With DFT (HSE06), we obtain for tetragonal FeNiK2O4 (#82) (start: HSE06) an E_g (HSE06 starting point for G₀W₀) of 3.04 eV.
Calculations on monoclinic NbTaLi6O8 (#3) with r2SCAN yield a crystal density of 4.95 g/cm3, an E_hull (compound itself excluded from the hull) of 4 meV per atom and a cohesive energy per atom of 5.58 eV/atom.
With r2SCAN+U, we obtain for monoclinic ferric vanadate (#5) an E_f of -2.03 eV/atom. In the lab, FeVO4 (P-1) shows a formation enthalpy of -277.72 kcal/mol, or -2.0072 eV/atom (298 K).
Calculations on hexagonal PdBaNaH3 (#194) with r2SCANh yield a computed electronic band gap of 2.43 eV.
Calculations on monoclinic BiRbP2S6 (#4) with r2SCAN+rVV10 yield a crystal density of 3.66 g/cm3, an E_hull (compound itself excluded from the hull) of -18 meV per atom and a cohesive energy per atom of 3.53 eV/atom.
With HSE06, we obtain for rhombohedral K2ZrB2O6 (#166) an E_f of -2.73 eV/atom.
Calculations on hexagonal Ru3HoB2 (#191) with PBE yield a modulus of rigidity of 107.7 GPa and a Young's modulus of 279 GPa.
Calculations on monoclinic Rh2BaO4 (#11) with r2SCAN yield a mean atomic volume of 14.3 A^3/atom.
Calculations on tetragonal Sn4PdLi (#140) with r2SCAN yield an E_f of -0.24 eV/atom.
With r2SCAN, we obtain for cubic platinum manganese (#221) an E_f of -0.59 eV/atom.
With PBE, we obtain for BaSnSb2 (I-42d) an E_f of -0.44 eV/atom.
Calculations on orthorhombic AlCo2B2 (#65) with r2SCAN yield a net magnetization of 0.00 μB per atom.
Calculations on Be6Nb2VN9 (Cm) with r2SCAN yield a net magnetization of 0.00 μB per atom.
With r2SCAN, we obtain for tetragonal NiCo3 (#139) a crystal density of 9.14 g/cm3, an E_hull (compound itself excluded from the hull) of 17 meV per atom, a cohesive energy per atom of 4.71 eV/atom and a D(E_F) of 0.67 per eV per atom.
Calculations on monoclinic NiN2H6Br2 (#12) with r2SCAN+rVV10 yield a computed electronic band gap of 1.87 eV.
With HSE06, we obtain for monoclinic ordered CsI0.2Br0.8 (#12) a computed min. direct gap of 5.41 eV.
With r2SCAN, we obtain for hexagonal Al9Ni2Hf8 (#187) an E_f of -0.52 eV/atom.
Calculations on orthorhombic Fe4O5 (#63) with r2SCAN+U yield an E_f of -1.53 eV/atom.
Calculations on K5Cu3Cl9 (I4mm) with r2SCAN+rVV10 yield an E_f of -1.62 eV/atom.
With PBE, we obtain for cubic Ru7Zr4As6 (#229) a net magnetization of 0.00 μB per atom.
Calculations on Er2Ir6B (Fm-3m) with PBE (remark: 4f levels left out) yield a computed electronic band gap of 0.00 eV.
Calculations on ideal beta-cristobalite beryllium fluoride with r2SCAN+rVV10 yield a mean atomic volume of 15.0 A^3/atom. Experimentally, BeF2 (P6222) has a volume of 12.43 Å³/atom (diffraction).
Calculations on triclinic EuSiSe3 (#2) with r2SCAN+rVV10 yield a crystal density of 5.09 g/cm3, an E_hull (compound itself excluded from the hull) of 46 meV per atom and a cohesive energy per atom of 4.27 eV/atom.
With r2SCAN+rVV10, we obtain for orthorhombic BaRaSiSeS3 (#62) an E_f of -1.85 eV/atom.
With r2SCAN, we obtain for In2Se2S (R3m) an electronic dielectric permittivity ε_el (r2SCAN meta-GGA) of 7.27.
With r2SCAN, we obtain for cubic strontium selenite (#198) an E_f of -2.00 eV/atom. Measurements on SrSeO3 (phase not stated) find a formation enthalpy of -250.4 kcal/mol, or -2.172 eV/atom (298 K).
Calculations on VWNF5 (P4cc) with r2SCAN+rVV10 yield a mean atomic volume of 14.7 A^3/atom.
With r2SCAN, we obtain for cubic lithium thioindate (#227) an E_f of -1.09 eV/atom.
With HSE06, we obtain for rhombohedral CdRb4As2 (#166) a computed electronic band gap of 1.14 eV.
With HSE06, we obtain for orthorhombic Be2MgSe3 (#36) a computed min. direct gap of 4.47 eV.
Calculations on monoclinic As2TeSe2 (#5) with r2SCAN+D4 yield a net magnetization of 0.00 μB per atom.
With r2SCAN, we obtain for tetragonal Au2Gd (#139) a modulus of rigidity of 33 GPa and a Young's modulus of 90 GPa.